When SrHgO₂ (space group R-3m) is calculated with HSE06 hybrid DFT, the computed band-gap energy is 4.03 eV.
We ran HSE06 hybrid DFT on K2NbO3(OH) (space group P21) and found that its computed band-gap energy is 3.35 eV.
When Mg₂HfB₆ (space group P6/mmm) is calculated with r2SCAN+rVV10, the computed band-gap energy is 0.00 eV.
When TaPd₂ (space group Immm) is calculated with r2SCAN meta-GGA, the computed band-gap energy is 0.00 eV.
We ran HSE06 hybrid DFT on PmTaO₄ (space group C2/c) (remark: 4f levels left out) and found that its computed band-gap energy is 5.70 eV.
When NbS3-I (space group P-1) is calculated with HSE06 hybrid DFT, the computed band-gap energy is 1.02 eV. Experiment gives it a band gap of 1.0 eV (photoconduction edge).
When ReAlSi (space group Imm2) is calculated with r2SCAN+rVV10, the computed band-gap energy is 0.56 eV.
When SnTaO₃F (space group Cc) is calculated with HSE06 hybrid DFT, the computed band-gap energy is 3.16 eV.
We ran HSE06 hybrid DFT on Rb₂HfSe₃ (space group Cmcm) and found that its computed band-gap energy is 2.29 eV.
When lithium hexathiohypodiphosphate (space group P-31m) is calculated with HSE06+D3, the computed band-gap energy is 3.60 eV. Experimentally, Li4P2S6 (trigonal P321) has a band gap of 3.74 eV (powder, diffuse reflectance spectroscopy).
We ran DD-r2SCANH with spin-orbit coupling on dilead silicate (space group C2) and found that its computed band-gap energy is 5.24 eV.
When Pb₂CdWO₆ (space group R3) is calculated with HSE06 hybrid DFT, the computed band-gap energy is 3.72 eV.
We ran HSE06 hybrid DFT on O3-NaScO₂ and found that its computed band-gap energy is 5.86 eV.
We ran HSE06 hybrid DFT on BaAg₂TiS₄ (space group I-42m) and found that its computed band-gap energy is 1.37 eV.
We ran r2SCAN meta-GGA on InSbSe₂ (space group R3m) and found that its computed band-gap energy is 0.58 eV.
We ran DFT (PBEsol) on LiCu₂TaO₄ (space group C2/c) and found that its computed band-gap energy is 1.97 eV.
When WOBr₂Cl₂ (space group C2/m) is calculated with HSE06 hybrid DFT, the computed band-gap energy is 1.90 eV.
We ran DD-RSH-CAM with spin-orbit coupling on Cs2NaAlAs2 (space group Ibam) and found that its computed band-gap energy is 2.47 eV.
We ran DFT (PBE) on SrIr₂Si₂ (space group I4/mmm) and found that its computed band-gap energy is 0.00 eV.
We ran HSE06 with spin-orbit coupling on In₂GeI₄ (space group Pbam) and found that its computed band-gap energy is 2.02 eV.
When lithium trisilicate (space group Cmc2₁) is calculated with r2SCAN+rVV10, the computed band-gap energy is 6.04 eV.
We ran HSE06 hybrid DFT on SrCa2Cl6 (space group P-31m) and found that its computed band-gap energy is 6.99 eV.
We ran r2SCAN meta-GGA on LiTiPt₂ (space group I4/mmm) and found that its computed band-gap energy is 0.00 eV.
We ran HSE06 hybrid DFT on Rb3Ag3Sn14Sb6 (space group Pm-3) and found that its computed band-gap energy is 0.18 eV.
We ran r2SCAN+rVV10 on Ca₂CuZn (space group Pmma) and found that its computed band-gap energy is 0.00 eV.
When calcium zirconium hexafluoride (space group Cmme) is calculated with r2SCAN meta-GGA, the computed band-gap energy is 7.10 eV.
We ran r2SCAN+rVV10 on Ca₂SBr₂ (space group P-3m1) and found that its computed band-gap energy is 3.80 eV.
When NbTe₄I (space group C2/m) is calculated with r2SCAN+D4, the computed band-gap energy is 0.53 eV.
When Y2C (space group Fd-3m) is calculated with r2SCAN+rVV10, the computed band-gap energy is 0.00 eV. Measurements on Y2C (R-3m) find a band gap of 0 eV (metallic, no gap).
When tetragonal BaCu₂S₂ is calculated with DD-r2SCANH with spin-orbit coupling, the computed band-gap energy is 1.43 eV. When BaCu2S2 (α, Pnma) is measured, the band gap is 2.3 eV.
We ran r2SCAN meta-GGA on TlBa₂TaO₆ (space group Fm-3m) and found that its computed band-gap energy is 2.94 eV.
When Cs₂TeI₄ (space group P4/mmm) is calculated with HSE06 hybrid DFT, the computed band-gap energy is 1.95 eV.